Computed values

RuHfSr2O6 [No. 87] | PBEsol | volume per atom: 12.7 Å^3/atom
delta-ferrous selenide | PET-OMat-S (machine-learned potential) | volume per atom: 16.8 Å^3/atom [lab value: volume 17.06 Å³/atom (diffraction)]
Hf$_{3}$GeO$_{8}$ [Cm] | SevenNet-0 (machine-learned potential) | volume per atom: 13.4 Å^3/atom
δ′-Ti2N [I41/amd] | PET-OMAD-S (machine-learned potential) | volume per atom: 12.3 Å^3/atom [lab value: volume 12.58 Å³/atom (diffraction)]
ordered ZnS$_{0.25}$Se$_{0.25}$Te$_{0.5}$ [Pm] | MACE-MPA-0 (machine-learned potential) | volume per atom: 25.7 Å^3/atom
wurtzite magnesium telluride | PBE | volume per atom: 34.5 Å^3/atom [lab value: volume 33.00 Å³/atom (diffraction)]
trigonal elemental selenium [P3$_{2}$21], ε_[11$\bar{2}$0] = -1.5%, uniaxial | LDA (remark: doubtful: it relaxed to a cell whose proportions differ from the given one's by over 8%) | volume per atom: 23.4 Å^3/atom [lab value: unstrained Se (P3121): volume 27.26 Å³/atom (diffraction)]
KLaSn2O6 [P4/mmm] | PBEsol | volume per atom: 13.4 Å^3/atom
Ag$_{6}$InSn [P4/mmm], ε_[001] = +1%, uniaxial | SevenNet-0 (machine-learned potential) | volume per atom: 19.3 Å^3/atom
Ga$_{4}$NP$_{2}$As [Amm2], at 8 GPa | PET-OMAD-S (machine-learned potential) | volume per atom: 16.9 Å^3/atom
CePbAl$_{2}$O$_{6}$ [R32], (0001) plane strained biaxially by -1.2% | PBE | volume per atom: 10.9 Å^3/atom
GaAlNAs [R3m] | PBE | volume per atom: 16.6 Å^3/atom
ordered ZnS$_{0.5}$Se$_{0.5}$ [P$\bar{4}$m2], ε_[100] = -0.5%, uniaxial | SevenNet-l3i5 (machine-learned potential) | volume per atom: 21.9 Å^3/atom
La$_{4}$Mn$_{3}$CoSi$_{4}$ [Pmm2] | MACE-MPA-0 (machine-learned potential) | volume per atom: 21.0 Å^3/atom
B2 ruthenium monoaluminide, at 5 GPa | PET-MAD-S 1.6 (machine-learned potential) | volume per atom: 12.9 Å^3/atom [lab value: RuAl (Pm-3m) at ambient pressure: volume 13.39 Å³/atom (diffraction)]
Hf$_{2}$ZrO$_{6}$ [Immm], at 6 GPa | PBEsol | volume per atom: 10.4 Å^3/atom